Calculated properties

monoclinic NiZr7Si8 [Pm] | PBEsol | V/N: 16.9 Å3/atom
beta-gallium mononitride | SCAN | V/N: 11.4 Å3/atom; vs observed: GaN (P63mc): volume 11.52 Å³/atom (diffraction)